{"compound": "Zr-Zn-Ga compound Zr₂ZnGa₃", "space_group": "R3̄m", "method": "r²SCAN", "average volume per atom [Å³/atom]": 17}
{"compound": "InPO₄ (indium orthophosphate)", "space_group": "I4̄", "method": "SevenNet-0+D3(BJ) (machine-learned potential)", "average volume per atom [Å³/atom]": 17, "measured": "InPO4 (Cmcm): volume = 11.75 Å³/atom (diffraction)"}